Calculated properties

Within DFT-LDA, LaSb5O12 (No. 166) (+1% equibiaxial strain in (0001)) is found to have a theoretical minimum vertical band gap of 3.046 eV. Within B3LYP, InGaSeTe (No. 160) (remark: doubtful: the step to a band edge, which was taken from another method's bands, may not hold here) is found to have a theoretical minimum vertical band gap of 0.741 eV. Within hybrid DFT (HSE06), ZrHf3O8 (No. 12) (pressurized to 6 GPa) is found to have a theoretical minimum vertical band gap of 5.599 eV. Within DFT (PBEsol), BaPbZr2O6 (No. 25) (-1.5% equibiaxial strain in (100)) is found to have a theoretical minimum vertical band gap of 3.545 eV. Within HSE06@PBE, Si2N2O (Cmc21) (+2% uniaxial strain along [100]) is found to have a theoretical minimum vertical band gap of 6.204 eV. PHF2 (No. 19) (-2.25% (001) biaxial strain, out-of-plane dimension fixed) was studied in HSE06@PBE, where its theoretical minimum vertical band gap equals 4.038 eV. TlPO3 (P-421c) was studied in DFT (PBEsol), where its theoretical minimum vertical band gap equals 3.400 eV. TiPBr (P3m1) (-1% biaxial strain in the (0001) plane) was studied in PBE+D3(BJ), where its theoretical minimum vertical band gap equals 1.162 eV. B5NP4 (No. 8) (uniaxial [010] strain of -1%) was studied in DFT (PBEsol), where its theoretical minimum vertical band gap equals 1.050 eV. CdZnSSe (No. 25) (+1.5% equibiaxial strain in (100)) was studied in HSE06@PBE, where its theoretical minimum vertical band gap equals 1.758 eV. In the lab, Cd0.5Zn0.5S0.5Se0.5 (wurtzite, P63mc) shows a band gap of 2.45 eV (film, 300 K, optical transmission). ZrTiS4 (No. 164) (sheared by +5.4% between the [0001] and [1-100] axes) was studied in DFT (r2SCAN), where its theoretical minimum vertical band gap equals 0.536 eV. rhombohedral BaTiO3 (R3m) (-2.4% biaxial strain in the (0001) plane) was studied in r²SCANh, where its theoretical minimum vertical band gap equals 3.847 eV. Experiment gives unstrained BaTiO3 (P4mm) a smallest direct gap of 3.05 eV (298 K, optical absorption). 1T-HfS2 (No. 164) (-3.6% equibiaxial strain in (0001)) was studied in GW (G0W0@PBE), where its theoretical minimum vertical band gap equals 2.372 eV. BaPbTi2O6 (No. 38) (-1.5% equibiaxial strain in (001)) was studied in HSE03, where its theoretical minimum vertical band gap equals 3.465 eV. Within rev-vdW-DF2, Ge2NI (Pmn21) is found to have a theoretical minimum vertical band gap of 0.982 eV. Within hybrid DFT (HSE06), GeTi3O8 (No. 10) is found to have a theoretical minimum vertical band gap of 3.192 eV. TiSi3O8 (No. 115) (uniaxial [001] strain of +2%) was studied in DFT (PBEsol), where its theoretical minimum vertical band gap equals 4.237 eV. Within DFT (PBE), Ge5SiN8 (No. 216) is found to have a theoretical minimum vertical band gap of 1.912 eV. MgO (+3% equibiaxial strain in (111)) was studied in HSE06@PBE, where its theoretical minimum vertical band gap equals 5.816 eV. In the lab, unstrained MgO (rock-salt, Fm-3m) shows a band gap of 7.8 eV (approximate). Within PBE0@PBE, HfZrO4 (Cmmm) (-1% biaxial strain in the (001) plane) is found to have a theoretical minimum vertical band gap of 6.482 eV. Within PBE0, rhombohedral Bi2Se3 (R-3m) (+3% biaxial strain in the (0001) plane) is found to have a theoretical minimum vertical band gap of 0.904 eV. In experiments on unstrained Bi2Se3 (tetradymite, R-3m), the band gap is 0.27 eV (298 K). Within GLLB-SC, TiSiC2 (No. 156) (+2.4% (0001) biaxial strain, out-of-plane dimension fixed) is found to have a theoretical minimum vertical band gap of 2.212 eV. wurtzite CdS (No. 186) was studied in HSE03, where its theoretical minimum vertical band gap equals 1.950 eV. In experiments on CdS (P63mc), the band gap is 2.41 eV (wurtzite, direct). Within DFT (PBEsol), Cd3ZnS4 (No. 215) (sheared by +1.5% between the [001] and [110] axes) is found to have a theoretical minimum vertical band gap of 1.174 eV.